Computed values

formula & symmetry & system & functional & result & observed \\
\hline
CrNaSe$_2$ & R$\bar{3}$m & - & MACE-MPA-0 (machine-learned potential) & volume 21 Å^3/atom & volume 20.50 Å³/atom (300 K, diffraction) \\
CdMg$_2$ & Cmcm & +2.4% uniaxial strain along [010], other dimensions held & PBE & DOS within ~0.2 eV of E$_F$ 0.339 states/eV per atom; strain energy per atom 2.688 meV atom⁻¹; σ$_{uniaxial}$ (tensile > 0) 1.665 GPa & - \\
Sc5InN6 & P2/m & +2.4% biaxial strain in the (001) plane & WC & m$_e$* 0.26 m0 & - \\
BaCFeO$_2$ & P4/mmm & - & PBE & volume 13 Å^3/atom & - \\
MoSSe & - & 2D sheet, +0.75% uniaxial strain in its plane, at right angles to a shortest lattice vector & PBEsol & mean NN distance 2.435 angstrom; vertical height h between the lowest and highest atoms 3.218 angstrom; smallest first-neighbour distance of molybdenum 2.397 angstrom; maximum distance from Mo to its first-shell neighbors 2.516 angstrom; in-plane strain perpendicular to the loading direction -0.161 % & - \\
NbSe$_3$TeW & P3m1 & +1.5% biaxial strain in the (0001) plane & optB88-vdW & DOS within ~0.2 eV of E$_F$ 0.596 states/eV per atom & - \\
CoSb$_6$Te$_2$ & P$\bar{6}$2m & at 1 GPa & LDA & total DOS at the Fermi energy 0.631 states/eV per atom & - \\
CaMnSi & P4/nmm & +0.75% uniaxial strain along [001] & PBE & volume 20 Å^3/atom & unstrained CaMnSi (P4/nmm): volume 20.82 Å³/atom (diffraction) \\
In6WO12 & R-3 & +1% uniaxial strain along [11-20] & r2SCAN & volume 12 Å^3/atom & unstrained In6WO12 (R-3): volume 12.19 Å³/atom (diffraction) \\
Al2NP & Amm2 & - & HSEsol & calculated band-gap energy 0.3 eV & - \\
Ga3AlP4 & R3m & +2.4% biaxial strain in the (0001) plane & revTPSS & harmonic average of the effective mass of holes over crystal directions 0.253 m0 & - \\
tungsten(IV) sulfide (WS$_2$) & P6$_3$/mmc & - & GFN1-xTB (tight binding) & calculated E$_g$ (direct) 2.151 eV & smallest direct gap 1.97 eV (roughly, as the A exciton's energy, at an unstated temperature, by spectroscopic ellipsometry, on exfoliated multilayer flakes) \\
ordered MgTe$_{0.75}$Se$_{0.25}$ & P$\bar{4}$3m & - & HSE06+D3(BJ) & calculated E$_g$ (direct) 3.050 eV & - \\
BaO$_9$Sr$_2$Ti$_3$ & P4/mmm & - & PBEsol & formation energy per atom -3.3 eV/atom & - \\
O$_6$SnSr$_2$Zr & I4/m & - & HSE06 & calculated E$_g$ (direct) 5.964 eV & - \\
BaHfO$_6$SrZr & Pmmm & at 7.5 GPa & PBEsol & volume 14 Å^3/atom & - \\